DFT results

[PBEsol] EuSrAu2As2 [#164]: total magnetic moment per atom = 1.16 μB/atom
[PBE] TmFe2Ge2 [#139] (remark: doubtful: the run may have ended in a false, metastable or unconverged electronic or spin state): density of states N(E) averaged over approximately E_F ± 0.4 eV = 2.446 states/eV per atom, spin polarisation in the vicinity of the Fermi level = -77.21 %, highest spin moment of any atom = 1.295 μB
[Stillinger-Weber (force field)] Cd2SeTe [#115]: volume per atom = 30.7 Å3/atom
[LAK] GaSe, 2D slab, bilayer, parallel stacking, Se over Se: conduction band minimum below the vacuum level = 3.44 eV
[LDA] TiMoSSe2Te [#6], superlattice period 1 + 1: density of states N(E) averaged over approximately E_F ± 0.4 eV = 0.364 states/eV per atom
[PET-OMat-S (machine-learned potential)] MnFeCoNi [#59], superlattice period 1 + 1: Voigt–Reuss–Hill shear modulus = 52.61 GPa, Young's modulus (Voigt–Reuss–Hill average) = 141.6 GPa, polycrystalline Poisson's ratio ν (Hill average) = 0.346, polycrystalline P-wave velocity = 5.198 km s⁻¹, transverse elastic wave velocity in the polycrystal = 2.523 km s⁻¹, Θ_D (elastic) = 374.2 K [expt.: MnFeCoNi (Fm-3m): shear modulus 77 GPa (polycrystal), Poisson's ratio 0.22 (polycrystal)]
[optB86b-vdW] CdZn3Se2Te2 [#156]: formation enthalpy = -0.46 eV atom⁻¹
[PBE] TaNb5N6 [#189]: density of states N(E) averaged over approximately E_F ± 0.4 eV = 0.197 states/eV per atom
[PBE] AlGaNP [Pm], 2 + 2 superlattice: volume per atom = 15.7 Å3/atom
[PBE+D3(BJ)] TaS2, sheet, two layers, turned 180°, S over a hollow: density of states N(E) averaged over approximately E_F ± 0.2 eV = 0.737 states/eV per atom, bilayer binding energy = 0.545 J/m^2
[revPBE] Al4SbAsBi2 [#115], superlattice period 1 + 1: electron band mass = 0.04 m_e
[PBE+D3] LaCuSn [#194] (remark: doubtful: it includes the strain energy of another functional's geometry): formation enthalpy = -0.53 eV atom⁻¹
[rev-vdW-DF2] MoTe2, 2D slab, bilayer, parallel stacking, Te over Te: cell parameter a = 3.539 Å, average nearest-neighbor distance = 2.731 Å, thickness between the outermost atoms = 11.46 Å, interlayer separation d (center to center) = 7.833 Å
[PBEsol] Mg6O4SeS [#164], superlattice period 1 + 1: volume per atom = 12.3 Å3/atom
[LDA] K2ClBr [#166]: cell parameter a = 4.402 Å, unit-cell parameter c = 21.62 Å, theoretical density = 2.657 g/cm3, average nearest-neighbor distance = 3.090 Å, average distance from Br to its 6 nearest neighbors = 3.169 Å
[PBEsol] Zn2SeTe [#31]: electron band mass = 0.09 m_e
[RPBE] VSnS4 [#164]: total magnetic moment per atom = 0.17 μB/atom
[LDA] MoSe2, 2D slab: E_vac − E_VBM = 5.57 eV
[PBEsol] La2MnCoSiGe [#25], superlattice period 1 + 1 (remark: doubtful: the average over energy may be far from the value at the Fermi level itself, and can even change the other way): density of states N(E) averaged over approximately E_F ± 0.4 eV = 0.872 states/eV per atom, spin polarisation in the vicinity of the Fermi level = -17.18 %
[HSE06] ScBiSe2Te, 2D slab, 2L, twist angle 0°, Te aligned over a subsurface Se atom (remark: doubtful: the step to a band edge, which was taken from another method's bands, may not hold here): E_vac − E_VBM = 6.58 eV
[MACE-MPA-0 (machine-learned potential)] AuCuSn [#139]: volume per atom = 18.9 Å3/atom
[r2SCAN+rVV10] MnCdPI [#156]: density of states N(E) averaged over approximately E_F ± 0.4 eV = 0.328 states/eV per atom, spin polarisation in the vicinity of the Fermi level = -20.06 %, highest spin moment of any atom = 4.135 μB
[rigid-ion Morse (force field)] BaSrTi2O6 [#25], superlattice period 1 + 1 (remark: doubtful): volume per atom = 12.4 Å3/atom
[mBJ] CdHgSeTe [R3m]: calculated bandgap = 0.55 eV
[HSE06] BiSbSTe2, sheet (remark: doubtful): conduction band minimum below the vacuum level = 4.86 eV
[PBEsol+D3(BJ)] Ag2Se [#225]: volume per atom = 19.9 Å3/atom [expt.: Ag2Se (P212121): volume 19.80 Å³/atom (diffraction)]
[r2SCAN+D3(BJ)] CsRbCu2S4 [#38], superlattice period 1 + 1 (remark: doubtful): direction-averaged hole mass m_h (harmonic mean) = 1.415 m_e
[PET-OMAD-S (machine-learned potential)] cubic SrTiO3 [Pm-3m]: volume per atom = 11.8 Å3/atom [expt.: volume 11.91 Å³/atom (diffraction)]
[PBEsol] CoNiSi2Ge2 [#166], superlattice period 2 + 2: theoretical density = 6.438 g/cm3, average nearest-neighbor distance = 2.340 Å, cell parameter a = 3.864 Å, unit-cell parameter c = 19.09 Å, average distance from Si to its 4 nearest neighbors = 2.374 Å, average distance from Ge to its 4 nearest neighbors = 2.374 Å
[PBE] V2TaTiC4 [#10], superlattice period 1 + 1: formation enthalpy = -0.64 eV atom⁻¹
[PBE] In2Al2PNSb2 [#156], superlattice period 1 + 1: theoretical density = 4.678 g/cm3, average nearest-neighbor distance = 2.350 Å, cell parameter a = 4.148 Å, unit-cell parameter c = 13.63 Å, avg. NN distance (N) = 1.870 Å, avg. NN distance (P) = 2.383 Å
[MACE-MPA-0 (machine-learned potential)] InBAl2Sb2AsP [Pmm2], 1 + 1 superlattice: Voigt–Reuss–Hill shear modulus = 25.17 GPa, Young's modulus (Voigt–Reuss–Hill average) = 66.67 GPa, highest phonon frequency at q = 0 for the cell used in the calculation = 478.1 cm⁻¹